Relaxed structures from a DFT study of Mo on Al's site in AlF3 (R-3c)

They can include metastable forms and reference structures, such as a clean host or a free molecule. Learned potentials proposed many of the starting structures, and made any amorphous part.

A periodic cell (Al15F48Mo, charge -3), relaxed in r2SCAN with forces of up to 0.28 eV/Å left:
64
Lattice="-4.884 -8.4593 0 -9.768 0 0 -4.884 -2.8198 -8.323" pbc="T T T"
F -14.207 -9.904 -7.259
F -11.169 -8.155 -7.327
F -16.034 -8.142 -7.29
F -13.601 -7.411 -7.289
F -8.701 -7.404 -7.283
F -11.677 -5.713 -7.26
F -8.833 -3.957 -7.268
F -11.178 -3.176 -7.3
F -9.161 -9.854 -7.227
F -6.921 -5.696 -7.215
F -6.62 -2.926 -7.1
F -13.593 -4.103 -7.04
Al -14.606 -8.473 -6.259
Al -9.714 -8.531 -6.28
Al -7.324 -4.233 -6.252
Al -12.144 -4.284 -6.217
F -13.167 -8.825 -5.255
F -5.82 -4.573 -5.257
F -10.769 -9.568 -5.218
F -15.622 -9.51 -5.219
F -15.01 -7.061 -5.223
F -10.147 -7.083 -5.242
F -8.287 -5.379 -5.241
F -10.696 -4.6 -5.248
F -8.312 -8.833 -5.144
F -13.09 -5.392 -5.081
F -12.517 -2.858 -5.141
F -7.793 -2.925 -5.071
Al -14.626 -5.65 -4.176
Al -9.717 -5.64 -4.157
Al -7.315 -1.452 -4.159
Al -12.126 -1.427 -4.112
F -6.393 -5.903 -3.282
F -11.702 -8.439 -3.222
F -6.894 -8.387 -3.208
F -8.782 -6.816 -3.179
F -11.203 -6.013 -3.175
F -9.275 -4.343 -3.155
F -8.692 -1.734 -3.159
F -13.66 -6.722 -3.08
F -4.438 -4.241 -3.146
F -11.081 -2.46 -3.145
F -6.239 -2.483 -3.134
F -3.815 -1.787 -3.101
Al -12.163 -7.079 -2.095
Al -7.346 -7.005 -2.135
Al -4.849 -2.841 -2.083
Al -9.875 -2.232 -1.655
F -5.921 -7.053 -1.219
F -12.885 -8.219 -1.058
F -8.375 -8.018 -1.053
F -10.668 -7.338 -1.071
F -12.553 -5.646 -1.058
F -7.839 -5.598 -1.101
F -5.842 -3.943 -1.072
F -8.2 -3.179 -1.087
F -5.273 -1.415 -1.068
F -10.748 -3.848 -1.019
F -3.495 -3.262 -1.034
F -1.904 -1.352 -1.014
Mo -9.915 -0.311 -0.235
Al -12.148 -4.222 -0.018
Al -7.306 -4.24 -0.05
Al -4.856 -0.01 -0.015

A periodic cell (Al15F48Mo, charge -2, atomic moments summing to 1 μB), relaxed in r2SCAN with forces of up to 0.33 eV/Å left:
64
Lattice="-4.884 -8.4593 0 -9.768 0 0 -4.884 -2.8198 -8.323" pbc="T T T"
F -14.21 -9.902 -7.269
F -11.154 -8.164 -7.345
F -16.027 -8.121 -7.301
F -13.594 -7.415 -7.283
F -8.695 -7.383 -7.279
F -11.677 -5.717 -7.256
F -8.829 -3.949 -7.258
F -11.203 -3.18 -7.312
F -9.13 -9.847 -7.239
F -6.894 -5.668 -7.22
F -13.612 -4.161 -7.123
F -6.544 -3.039 -7.148
Al -14.613 -8.471 -6.259
Al -9.71 -8.516 -6.281
Al -12.16 -4.292 -6.225
Al -7.354 -4.248 -6.213
F -10.777 -9.567 -5.238
F -15.637 -9.516 -5.235
F -13.186 -8.824 -5.234
F -15.019 -7.059 -5.219
F -10.157 -7.075 -5.238
F -8.296 -5.388 -5.223
F -10.709 -4.587 -5.245
F -5.838 -4.57 -5.235
F -12.55 -2.859 -5.169
F -8.32 -8.819 -5.141
F -13.11 -5.377 -5.091
F -7.797 -2.894 -5.097
Al -14.632 -5.651 -4.167
Al -7.314 -1.436 -4.156
Al -9.733 -5.63 -4.147
Al -12.142 -1.431 -4.14
F -6.388 -5.923 -3.251
F -11.707 -8.431 -3.214
F -6.889 -8.412 -3.194
F -8.799 -6.811 -3.159
F -11.213 -5.989 -3.171
F -11.055 -2.439 -3.16
F -13.662 -6.725 -3.077
F -9.281 -4.318 -3.142
F -4.444 -4.245 -3.132
F -6.25 -2.475 -3.139
F -3.806 -1.791 -3.099
F -8.701 -1.716 -3.115
Al -12.156 -7.06 -2.103
Al -7.357 -7.018 -2.141
Al -4.853 -2.836 -2.085
Al -9.87 -2.249 -1.69
F -5.912 -7.171 -1.218
F -12.957 -8.2 -1.082
F -10.681 -7.354 -1.075
F -12.54 -5.629 -1.06
F -7.808 -5.611 -1.094
F -5.868 -3.92 -1.079
F -5.281 -1.415 -1.066
F -8.346 -8.068 -1.043
F -10.722 -3.794 -1.002
F -8.266 -3.151 -1.042
F -3.481 -3.229 -1.03
F -1.718 -1.402 -1.021
Mo -9.875 -0.279 -0.198
Al -12.149 -4.208 -0.013
Al -7.308 -4.238 -0.043
Al -4.866 -0.015 -0.011

A periodic cell (Al15F48Mo, charge -2, atomic moments summing to 2.8 μB), relaxed in r2SCAN with forces of up to 0.35 eV/Å left:
64
Lattice="-4.884 -8.4593 0 -9.768 0 0 -4.884 -2.8198 -8.323" pbc="T T T"
Al -17.069 -7.051 -8.318
F -14.206 -9.897 -7.268
F -16.045 -8.126 -7.287
F -11.165 -8.115 -7.311
F -13.611 -7.405 -7.273
F -8.807 -3.94 -7.26
F -11.191 -3.18 -7.32
F -9.139 -9.727 -7.173
F -8.703 -7.32 -7.209
F -11.663 -5.702 -7.245
F -6.873 -5.671 -7.233
F -6.483 -3.105 -7.195
F -13.596 -4.209 -7.125
Al -14.624 -8.469 -6.258
Al -9.737 -8.441 -6.22
Al -12.132 -4.288 -6.212
Al -7.335 -4.249 -6.223
F -15.665 -9.506 -5.254
F -10.79 -9.537 -5.221
F -13.199 -8.808 -5.236
F -15.021 -7.055 -5.21
F -10.185 -7.022 -5.187
F -8.286 -5.37 -5.22
F -5.833 -4.579 -5.227
F -10.69 -4.548 -5.223
F -12.598 -2.837 -5.23
F -8.345 -8.768 -5.085
F -13.095 -5.37 -5.087
F -7.769 -2.869 -5.135
Al -14.619 -5.655 -4.162
Al -12.169 -1.432 -4.158
Al -7.334 -1.417 -4.15
Al -9.706 -5.591 -4.122
F -11.07 -2.522 -3.299
F -11.678 -8.392 -3.248
F -6.87 -8.428 -3.19
F -6.358 -5.942 -3.224
F -8.771 -6.781 -3.137
F -13.633 -6.723 -3.076
F -11.192 -5.924 -3.141
F -9.235 -4.292 -3.131
F -4.457 -4.246 -3.138
F -6.274 -2.458 -3.13
F -3.822 -1.817 -3.117
F -8.736 -1.672 -3.136
Al -12.108 -7.041 -2.116
Al -7.327 -7.036 -2.125
Al -4.872 -2.839 -2.088
Al -10.042 -2.322 -1.739
F -5.855 -7.231 -1.224
F -1.888 -1.601 -1.203
F -12.85 -8.255 -1.139
F -10.635 -7.336 -1.087
F -7.757 -5.64 -1.062
F -5.911 -3.902 -1.089
F -5.261 -1.406 -1.069
F -8.313 -8.074 -1.033
F -12.575 -5.689 -1.011
F -10.767 -3.897 -1.019
F -3.555 -3.322 -1.014
F -8.317 -3.163 -1.004
Mo -9.732 -0.257 -0.186
Al -7.327 -4.222 -0.033
Al -4.843 -0.01 -0.014

A periodic cell (Al15F48Mo, charge -2, atomic moments summing to 2.8 μB), relaxed in r2SCAN with forces of up to 0.18 eV/Å left:
64
Lattice="-4.884 -8.4593 0 -9.768 0 0 -4.884 -2.8198 -8.323" pbc="T T T"
Al -12.229 -7.021 -8.305
F -11.957 -10.227 -8.248
Mo -5.409 -2.939 -7.943
F -8.719 -3.871 -7.381
F -14.271 -9.874 -7.277
F -16.114 -8.185 -7.285
F -13.657 -7.39 -7.27
F -8.78 -7.376 -7.275
F -13.543 -4.076 -7.283
F -11.205 -8.037 -7.228
F -6.895 -5.767 -7.248
F -11.717 -5.67 -7.232
F -11.151 -3.184 -7.245
F -9.316 -9.796 -7.073
Al -7.15 -4.12 -6.363
Al -14.672 -8.473 -6.245
Al -9.781 -8.392 -6.177
Al -12.188 -4.239 -6.217
F -8.326 -5.19 -5.26
F -15.681 -9.523 -5.188
F -10.806 -9.464 -5.153
F -13.255 -8.791 -5.182
F -15.076 -7.055 -5.226
F -10.178 -6.98 -5.183
F -13.198 -5.288 -5.152
F -12.649 -2.781 -5.228
F -7.768 -2.774 -5.185
F -8.345 -8.717 -5.101
F -5.847 -4.552 -5.134
F -10.778 -4.542 -5.139
Al -7.341 -9.856 -4.135
Al -4.903 -5.66 -4.13
Al -9.682 -5.6 -4.14
Al -7.354 -1.404 -4.136
F -6.42 -5.919 -3.25
F -11.73 -8.459 -3.153
F -13.553 -6.718 -3.225
F -11.217 -2.568 -3.202
F -6.899 -8.506 -3.064
F -8.679 -6.658 -3.149
F -11.136 -5.991 -3.081
F -4.459 -4.264 -3.052
F -9.297 -4.187 -3.104
F -6.335 -2.5 -3.116
F -3.897 -1.799 -3.128
F -8.789 -1.724 -3.072
Al -12.233 -7.092 -2.054
Al -9.819 -2.832 -2.064
Al -4.906 -2.833 -2.064
Al -7.231 -7.046 -1.917
F -5.53 -7.118 -1.535
F -8.6 -8.198 -1.352
F -13.08 -8.224 -1.093
F -12.692 -5.641 -1.055
F -7.803 -5.494 -1.127
F -10.786 -4.016 -1.071
F -10.547 -1.588 -1.085
F -10.8 -7.328 -0.979
F -5.917 -3.884 -1.027
F -3.462 -3.154 -1.025
F -8.39 -3.091 -0.975
F -5.392 -1.45 -1.032
Al -9.771 -8.459 -0.04
Al -12.228 -4.27 -0.003

A periodic cell (Al37F114Mo, charge -2, atomic moments summing to 2.8 μB), relaxed in r2SCAN with forces of up to 0.16 eV/Å left:
152
Lattice="0 0 -12.4844 7.326 9.8692 4.1615 12.21 -1.4099 -4.1615" pbc="T T T"
F 12.851 0.144 -15.485
Al 12.239 1.426 -14.551
F 6.345 0.333 -13.49
F 11.187 0.353 -13.517
F 8.762 1.068 -13.518
F 11.752 2.824 -13.511
F 15.949 5.142 -13.477
F 13.651 1.169 -13.413
Al 4.873 0.007 -12.489
Al 9.765 -0.003 -12.482
Al 12.19 4.229 -12.482
F 10.785 -1.059 -11.451
F 3.447 -0.367 -11.452
F 5.875 3.863 -11.453
F 12.628 5.64 -11.451
F 8.332 -0.325 -11.416
F 5.287 1.394 -11.419
F 10.19 1.401 -11.431
F 8.332 3.097 -11.448
F 3.434 3.168 -11.43
F 13.223 3.166 -11.443
F 10.768 3.89 -11.441
F 15.673 3.851 -11.417
F 15.579 7.358 -11.4
F 17.921 8.178 -11.333
Al 4.875 2.827 -10.405
Al 9.755 2.82 -10.4
Al 14.653 2.809 -10.399
Al 17.049 7.04 -10.376
Al 12.193 7.051 -10.411
F 2.048 -0.009 -9.355
F 6.88 -0.005 -9.362
F 11.803 0.003 -9.372
F 8.752 1.735 -9.356
F 13.646 1.749 -9.355
F 3.867 1.75 -9.36
F 6.31 2.47 -9.368
F 11.225 2.48 -9.403
F 14.216 4.217 -9.354
F 11.222 5.968 -9.366
F 13.633 6.702 -9.368
F 11.798 8.472 -9.372
F 4.477 4.195 -9.328
F 9.358 4.198 -9.339
F 6.303 5.985 -9.337
F 16.066 5.959 -9.328
F 8.776 6.699 -9.34
F 16.606 8.425 -9.276
Al 2.436 1.414 -8.326
Al 7.306 1.414 -8.33
Al 12.199 1.406 -8.323
Al 4.898 5.646 -8.317
Al 14.632 5.63 -8.315
Al 9.747 5.669 -8.349
F 10.704 1.131 -7.378
F 3.452 0.339 -7.283
F 8.284 0.344 -7.293
F 13.23 0.355 -7.275
F 1.005 1.065 -7.294
F 5.875 1.065 -7.281
F 7.738 2.816 -7.281
F 12.623 2.819 -7.291
F 5.9 4.557 -7.264
F 10.774 4.556 -7.301
F 15.646 4.555 -7.279
F 8.357 5.294 -7.252
F 13.204 5.3 -7.282
F 15.045 7.045 -7.283
F 13.212 8.797 -7.28
F 2.882 2.79 -7.237
F 5.254 7.003 -7.198
F 10.304 6.986 -7.216
F 8.352 8.5 -7.113
Al 9.736 0.024 -6.289
Al 12.188 4.227 -6.253
Al 4.867 -0.011 -6.23
Al 7.339 4.236 -6.244
Al 9.81 8.403 -6.2
Al 14.643 8.457 -6.24
F 11.198 -0.183 -5.386
F 18.493 7.413 -5.258
F 8.702 -0.967 -5.2
F 6.283 -0.342 -5.178
F 4.469 1.419 -5.201
F 14.251 1.399 -5.206
F 9.31 1.458 -5.244
F 6.332 3.158 -5.197
F 11.194 3.162 -5.208
F 3.884 3.898 -5.198
F 8.754 3.898 -5.183
F 13.632 3.879 -5.229
F 6.915 5.639 -5.195
F 11.788 5.637 -5.197
F 16.64 5.644 -5.236
F 13.637 7.379 -5.198
F 6.309 8.102 -5.183
F 11.248 8.144 -5.171
F 16.056 8.09 -5.212
F 8.853 7.333 -5.071
Al 4.901 2.831 -4.168
Al 9.772 2.809 -4.159
Al 14.633 2.813 -4.163
Al 7.333 7.045 -4.153
Al 17.107 7.029 -4.157
Al 12.215 7.039 -4.144
F 2.962 0.075 -3.251
F 15.072 4.24 -3.156
F 17.46 8.523 -3.229
F 7.72 0 -3.094
F 5.895 1.763 -3.11
F 10.79 1.758 -3.126
F 3.46 2.542 -3.14
F 8.34 2.471 -3.115
F 13.212 2.587 -3.092
F 5.315 4.243 -3.136
F 10.191 4.235 -3.133
F 8.304 5.957 -3.087
F 13.221 5.974 -3.122
F 5.884 6.706 -3.127
F 10.779 6.694 -3.117
F 15.665 6.675 -3.131
F 7.743 8.457 -3.123
F 12.645 8.45 -3.106
Al 2.514 1.419 -2.122
Al 7.324 1.423 -2.055
Al 4.883 5.639 -2.073
Al 9.748 5.631 -2.065
Al 14.654 5.627 -2.081
Al 7.327 9.868 -2.088
F 17.608 6.889 -1.204
F 1.77 0.232 -1.125
F 4.002 1.143 -1.093
F 8.767 4.515 -1.072
F 13.578 4.573 -1.072
F 6.304 5.277 -1.059
F 9.343 7.049 -1.052
F 14.245 7.055 -1.055
F 11.175 8.774 -1.07
F 8.767 9.541 -1.082
F 6.911 2.827 -1.023
F 3.861 4.562 -1.048
F 11.18 5.304 -1.03
Al 7.347 4.277 0.047
Al 9.726 8.46 0.02
Al 14.658 8.457 0.008
F 5.982 7.352 0.867
F 7.806 5.586 1.028
F 10.782 7.409 1.037
F 13.204 8.117 1.031
F 8.324 8.198 1.014
Al 7.016 7.562 2.421
Mo 7.333 9.603 3.97

A periodic cell (Al37F114Mo, charge -2, atomic moments summing to 2.8 μB), relaxed in r2SCAN:
152
Lattice="0 0 -12.4844 7.326 9.8692 4.1615 12.21 -1.4099 -4.1615" pbc="T T T"
F 12.68 0.078 -15.416
Al 12.226 1.482 -14.52
F 6.348 0.339 -13.525
F 11.206 0.433 -13.468
F 8.761 1.09 -13.533
F 11.777 2.878 -13.502
F 16.098 5.271 -13.534
F 13.663 1.162 -13.442
Al 4.895 0.014 -12.5
Al 9.773 0.007 -12.495
Al 12.225 4.26 -12.467
Mo 19.04 8.336 -12.126
F 10.793 -1.066 -11.456
F 3.485 3.151 -11.461
F 8.356 3.162 -11.456
F 15.659 3.835 -11.482
F 10.772 3.932 -11.454
F 15.7 7.4 -11.528
F 3.508 -0.35 -11.424
F 8.354 -0.315 -11.43
F 5.348 1.402 -11.434
F 10.186 1.424 -11.441
F 13.224 3.173 -11.443
F 5.92 3.871 -11.44
F 12.654 5.649 -11.432
Al 17.293 7.16 -10.537
Al 4.905 2.801 -10.402
Al 9.789 2.835 -10.403
Al 14.66 2.817 -10.404
Al 12.223 7.071 -10.407
F 2.031 0.007 -9.383
F 6.918 0.007 -9.361
F 11.803 0.015 -9.409
F 3.876 1.739 -9.375
F 8.756 1.785 -9.389
F 13.629 1.788 -9.382
F 11.252 2.529 -9.425
F 4.446 4.193 -9.369
F 9.356 4.248 -9.368
F 14.279 4.263 -9.399
F 6.322 5.829 -9.42
F 11.194 5.999 -9.387
F 16.115 6.075 -9.424
F 13.639 6.731 -9.358
F 11.797 8.474 -9.375
F 16.677 8.504 -9.37
F 6.321 2.466 -9.338
F 8.731 6.708 -9.346
Al 14.73 5.684 -8.38
Al 2.445 1.413 -8.335
Al 7.375 1.402 -8.294
Al 12.189 1.405 -8.318
Al 4.903 5.601 -8.331
Al 9.777 5.658 -8.321
F 10.667 1.169 -7.47
F 13.327 0.368 -7.404
F 3.467 0.333 -7.31
F 8.395 0.376 -7.304
F 1.029 1.047 -7.292
F 5.919 1.059 -7.267
F 2.883 2.791 -7.251
F 7.769 2.838 -7.275
F 12.649 2.82 -7.285
F 5.903 4.506 -7.288
F 10.813 4.566 -7.317
F 15.715 4.593 -7.328
F 8.354 5.307 -7.273
F 13.284 5.293 -7.312
F 15.099 7.069 -7.286
F 8.44 8.576 -7.288
F 13.25 8.806 -7.298
F 5.316 6.916 -7.246
F 10.298 6.999 -7.246
Al 12.248 4.242 -6.273
Al 4.875 -0.003 -6.244
Al 7.336 4.234 -6.234
Al 9.804 8.436 -6.242
Al 14.672 8.474 -6.243
Al 9.877 -0.003 -6.1
F 11.577 -0.067 -5.742
F 9.337 1.552 -5.314
F 6.228 -0.349 -5.151
F 4.448 1.422 -5.218
F 14.24 1.411 -5.206
F 6.325 3.161 -5.189
F 11.225 3.221 -5.204
F 3.879 3.895 -5.192
F 13.668 3.898 -5.212
F 8.767 3.952 -5.178
F 6.92 5.637 -5.192
F 11.823 5.663 -5.235
F 16.663 5.654 -5.229
F 13.664 7.398 -5.206
F 18.519 7.396 -5.214
F 11.233 8.138 -5.182
F 16.088 8.121 -5.197
F 8.834 7.362 -5.133
F 6.329 8.093 -5.079
Al 4.881 2.817 -4.154
Al 9.792 2.843 -4.18
Al 14.662 2.802 -4.172
Al 12.237 7.05 -4.165
F 10.054 -0.367 -4.089
Al 7.363 7.042 -4.142
Al 17.102 7.056 -4.148
F 2.956 0.013 -3.195
F 7.696 0.001 -3.161
F 5.907 1.759 -3.126
F 10.825 1.87 -3.096
F 3.485 2.48 -3.096
F 8.358 2.479 -3.136
F 13.257 2.531 -3.087
F 5.319 4.231 -3.117
F 15.096 4.214 -3.126
F 10.204 4.264 -3.126
F 8.353 5.965 -3.097
F 13.232 5.952 -3.142
F 5.953 6.685 -3.071
F 10.802 6.715 -3.12
F 15.663 6.668 -3.135
F 7.795 8.444 -3.078
F 17.515 8.428 -3.108
F 12.658 8.451 -3.119
Al 2.43 1.363 -2.066
Al 7.344 1.397 -2.107
Al 4.897 5.646 -2.081
Al 14.664 5.622 -2.079
Al 9.789 5.651 -2.072
Al 7.328 9.867 -2.083
F 15.824 8.728 -1.356
F 1.62 0.227 -1.095
F 3.958 1.121 -1.054
F 6.925 2.82 -1.058
F 3.882 4.581 -1.05
F 11.158 8.776 -1.096
F 13.65 4.546 -1.046
F 8.783 4.563 -1.042
F 6.321 5.283 -1.027
F 11.224 5.337 -1.032
F 9.343 7.046 -1.027
F 14.154 6.985 -1.032
F 8.743 9.528 -1.023
Al 7.345 4.22 -0.006
Al 14.672 8.44 -0.049
Al 9.76 8.472 0.017
F 5.902 7.292 0.937
F 7.787 5.626 1.028
F 10.792 7.39 1.027
F 13.238 8.104 1.034
F 8.335 8.105 1.062
Al 7.292 7.016 2.076
F 6.592 8.264 3.069

A periodic cell (Al15F48Mo, charge -2, atomic moments summing to 1 μB), relaxed in r2SCAN with forces of up to 0.29 eV/Å left:
64
Lattice="-4.884 -8.4593 0 -9.768 0 0 -4.884 -2.8198 -8.323" pbc="T T T"
Al -7.341 -7.034 -8.295
Mo -5.203 -2.834 -8.132
F -11.864 -10.456 -7.31
F -14.326 -9.843 -7.31
F -16.117 -8.122 -7.255
F -11.178 -8.056 -7.297
F -13.65 -7.381 -7.27
F -11.722 -5.677 -7.259
F -6.888 -5.661 -7.296
F -13.592 -4.128 -7.269
F -8.67 -3.846 -7.33
F -11.167 -3.202 -7.285
F -8.784 -7.29 -7.25
F -9.184 -9.713 -7.117
Al -6.907 -3.822 -6.643
Al -14.67 -8.459 -6.252
Al -9.774 -8.382 -6.198
Al -12.21 -4.249 -6.238
F -12.674 -2.777 -5.264
F -15.684 -9.521 -5.21
F -13.242 -8.845 -5.234
F -15.058 -7.07 -5.197
F -10.309 -7.023 -5.185
F -8.396 -5.354 -5.202
F -5.848 -4.566 -5.228
F -10.815 -4.524 -5.162
F -7.654 -2.884 -5.171
F -10.747 -9.478 -5.138
F -8.341 -8.675 -5.087
F -13.176 -5.329 -5.135
Al -7.343 -9.859 -4.173
Al -9.757 -5.625 -4.194
Al -4.918 -5.628 -4.183
Al -7.327 -1.44 -4.191
F -11.222 -2.578 -3.25
F -11.816 -8.442 -3.196
F -6.423 -5.931 -3.241
F -8.764 -1.799 -3.155
F -6.893 -8.474 -3.105
F -13.694 -6.692 -3.098
F -8.829 -6.749 -3.122
F -11.222 -5.98 -3.103
F -9.341 -4.26 -3.094
F -4.483 -4.235 -3.111
F -6.311 -2.457 -3.095
F -3.871 -1.77 -3.123
Al -12.247 -7.088 -2.058
Al -7.373 -6.998 -2.129
Al -9.811 -2.86 -2.108
Al -4.89 -2.827 -2.08
F -5.922 -7.096 -1.191
F -10.433 -1.539 -1.212
F -13.109 -8.25 -1.096
F -8.374 -8.104 -1.12
F -10.757 -7.403 -1.063
F -7.852 -5.572 -1.083
F -10.798 -3.99 -1.073
F -5.926 -3.89 -1.068
F -3.459 -3.183 -1.066
F -12.662 -5.665 -0.994
F -8.374 -3.131 -1.017
F -5.288 -1.426 -1.037
Al -7.345 -4.22 -0.004
Al -4.855 -0.005 -0.005

A periodic cell (Al15F48Mo, charge -2, net moment 3 μB), relaxed in HSE06 with forces of up to 0.18 eV/Å left:
64
Lattice="-4.884 -8.4593 0 -9.768 0 0 -4.884 -2.8198 -8.323" pbc="T T T"
Al -12.228 -7.024 -8.305
F -11.941 -10.257 -8.236
Mo -5.412 -2.945 -7.935
F -8.717 -3.863 -7.385
F -14.28 -9.874 -7.278
F -16.107 -8.174 -7.285
F -13.656 -7.41 -7.283
F -8.77 -7.392 -7.268
F -6.908 -5.763 -7.256
F -13.551 -4.054 -7.275
F -11.197 -8.038 -7.236
F -11.74 -5.67 -7.231
F -11.148 -3.193 -7.248
F -9.345 -9.809 -7.065
Al -7.148 -4.115 -6.369
Al -14.673 -8.474 -6.246
Al -9.782 -8.396 -6.174
Al -12.192 -4.234 -6.217
F -8.338 -5.176 -5.264
F -15.688 -9.509 -5.187
F -13.261 -8.803 -5.184
F -15.058 -7.052 -5.234
F -10.167 -6.981 -5.184
F -12.64 -2.775 -5.231
F -7.755 -2.768 -5.188
F -10.811 -9.458 -5.149
F -8.351 -8.727 -5.101
F -13.197 -5.273 -5.144
F -5.845 -4.559 -5.145
F -10.785 -4.547 -5.14
Al -7.341 -9.855 -4.135
Al -4.903 -5.657 -4.134
Al -9.681 -5.597 -4.141
Al -7.356 -1.405 -4.135
F -6.41 -5.93 -3.263
F -11.74 -8.458 -3.159
F -13.55 -6.699 -3.22
F -11.212 -2.554 -3.198
F -6.906 -8.511 -3.07
F -8.673 -6.641 -3.148
F -11.125 -5.998 -3.075
F -4.476 -4.259 -3.053
F -9.306 -4.185 -3.099
F -6.333 -2.492 -3.114
F -3.89 -1.807 -3.123
F -8.785 -1.732 -3.071
Al -12.23 -7.092 -2.054
Al -9.821 -2.827 -2.058
Al -4.908 -2.832 -2.064
Al -7.222 -7.053 -1.921
F -5.537 -7.141 -1.541
F -8.595 -8.188 -1.351
F -13.082 -8.209 -1.101
F -7.781 -5.508 -1.117
F -10.8 -4.005 -1.077
F -10.526 -1.579 -1.072
F -10.798 -7.335 -0.982
F -12.684 -5.642 -1.049
F -5.921 -3.876 -1.023
F -3.471 -3.165 -1.024
F -8.397 -3.1 -0.969
F -5.387 -1.453 -1.031
Al -9.77 -8.461 -0.043
Al -12.229 -4.27 -0.003

A periodic cell (Al15F48Mo, charge -3), relaxed in HSE06 with forces of up to 0.41 eV/Å left:
64
Lattice="-4.884 -8.4593 0 -9.768 0 0 -4.884 -2.8198 -8.323" pbc="T T T"
F -14.226 -9.902 -7.262
F -16.022 -8.121 -7.294
F -11.154 -8.144 -7.334
F -13.589 -7.424 -7.282
F -8.687 -7.404 -7.274
F -11.686 -5.717 -7.254
F -8.827 -3.937 -7.259
F -11.185 -3.19 -7.315
F -9.164 -9.841 -7.224
F -6.922 -5.686 -7.22
F -6.573 -2.976 -7.079
F -13.607 -4.118 -7.028
Al -14.606 -8.472 -6.259
Al -9.714 -8.525 -6.278
Al -12.151 -4.291 -6.218
Al -7.329 -4.24 -6.235
F -13.175 -8.834 -5.258
F -10.7 -4.607 -5.254
F -10.781 -9.558 -5.225
F -15.638 -9.5 -5.234
F -14.997 -7.063 -5.221
F -10.143 -7.084 -5.241
F -8.293 -5.385 -5.246
F -5.827 -4.591 -5.243
F -12.512 -2.856 -5.154
F -8.325 -8.839 -5.138
F -13.091 -5.381 -5.064
F -7.788 -2.925 -5.071
Al -14.627 -5.654 -4.169
Al -9.718 -5.643 -4.158
Al -7.315 -1.448 -4.159
Al -12.132 -1.429 -4.122
F -6.398 -5.917 -3.289
F -11.705 -8.434 -3.223
F -6.907 -8.395 -3.21
F -8.783 -6.815 -3.169
F -11.204 -6.014 -3.182
F -9.278 -4.351 -3.165
F -11.077 -2.445 -3.159
F -8.685 -1.725 -3.166
F -13.657 -6.717 -3.08
F -4.453 -4.247 -3.135
F -6.233 -2.469 -3.135
F -3.811 -1.804 -3.106
Al -12.156 -7.07 -2.102
Al -7.341 -7.013 -2.134
Al -4.852 -2.842 -2.084
Al -9.909 -2.201 -1.64
F -5.901 -7.072 -1.251
F -12.899 -8.179 -1.06
F -10.665 -7.348 -1.081
F -12.537 -5.638 -1.06
F -7.814 -5.61 -1.093
F -5.846 -3.928 -1.07
F -8.211 -3.2 -1.075
F -5.257 -1.414 -1.068
F -8.367 -8.016 -1.04
F -10.762 -3.831 -1.026
F -3.502 -3.264 -1.03
F -1.881 -1.361 -1.02
Mo -9.923 -0.303 -0.225
Al -12.148 -4.215 -0.018
Al -7.305 -4.24 -0.049
Al -4.858 -0.01 -0.015

A periodic cell (Al15F48Mo, charge -3), relaxed in HSE06:
64
Lattice="-4.884 -8.4593 0 -9.768 0 0 -4.884 -2.8198 -8.323" pbc="T T T"
Al -17.086 -7.104 -8.314
F -14.236 -9.911 -7.257
F -16.027 -8.124 -7.273
F -11.151 -8.12 -7.327
F -13.603 -7.416 -7.282
F -6.919 -5.695 -7.251
F -11.162 -3.21 -7.343
F -8.694 -7.351 -7.184
F -11.595 -5.731 -7.187
F -8.794 -3.925 -7.243
F -6.465 -3.08 -7.184
F -9.127 -9.743 -7.148
F -13.547 -4.204 -7.106
Al -14.597 -8.476 -6.26
Al -9.743 -8.455 -6.221
Al -12.104 -4.299 -6.218
Al -7.305 -4.252 -6.245
F -13.134 -8.804 -5.318
F -5.809 -4.62 -5.269
F -10.775 -9.558 -5.24
F -15.654 -9.477 -5.235
F -14.978 -7.069 -5.212
F -10.172 -7.03 -5.188
F -8.268 -5.383 -5.246
F -10.674 -4.544 -5.202
F -12.537 -2.825 -5.243
F -8.338 -8.757 -5.082
F -13.064 -5.37 -5.068
F -7.729 -2.894 -5.14
Al -14.598 -5.669 -4.178
Al -12.173 -1.415 -4.157
Al -7.326 -1.417 -4.163
Al -9.676 -5.599 -4.117
F -11.614 -8.37 -3.302
F -6.346 -5.957 -3.264
F -6.896 -8.425 -3.152
F -9.174 -4.334 -3.152
F -4.48 -4.247 -3.189
F -11.118 -2.46 -3.229
F -3.87 -1.853 -3.199
F -8.704 -1.564 -3.227
F -8.747 -6.807 -3.144
F -13.611 -6.714 -3.075
F -11.168 -5.938 -3.124
F -6.266 -2.446 -3.129
Al -12.09 -7.092 -2.129
Al -7.301 -6.997 -2.103
Al -4.874 -2.862 -2.106
Al -10.463 -2.048 -1.513
F -12.821 -8.323 -1.193
F -5.856 -7.108 -1.179
F -2.37 -1.664 -1.188
F -10.61 -7.382 -1.106
F -7.785 -5.589 -1.09
F -5.919 -3.928 -1.127
F -5.19 -1.434 -1.069
F -8.294 -7.982 -0.978
F -12.53 -5.785 -0.968
F -10.862 -3.856 -1.037
F -3.639 -3.535 -1.041
F -8.213 -3.072 -0.917
Mo -9.705 -0.19 -0.163
Al -7.321 -4.191 -0.042
Al -4.817 -0.024 -0.021
